Q: What does DFT (PBE) give for tungsten incorporated on the titanium sublattice (W_{Ti}) in rocksalt titanium nitride (site fraction 1/16) (remark: doubtful: it includes the strain energy of another functional's geometry)?
A: The ΔE_sub is 3.41 eV.

Task: estimate the r2SCAN meta-GGA result for tetragonal ordered Ba₀.₅Sr₀.₅HfO₃ [P4/mmm, no. 123].
Answer: calculated energy gap 4.17 eV

Task: estimate the DFT (PBE) result for the (100) surface of tetragonal hafnium oxide (3.6 Å slab).
Answer: average nearest-neighbor distance ⟨dNN⟩ 1.995 angstrom, height difference between the highest and lowest nuclei in the film 1.888 angstrom and shortest interatomic distance d_min 1.995 angstrom

Experiment gives CdSe (P63mc) a volume of 28.05 Å³/atom (diffraction).
Q: What does r2SCAN meta-GGA give for sphalerite-type cadmium selenide?
A: The volume per atom is 29.0 A^3/atom.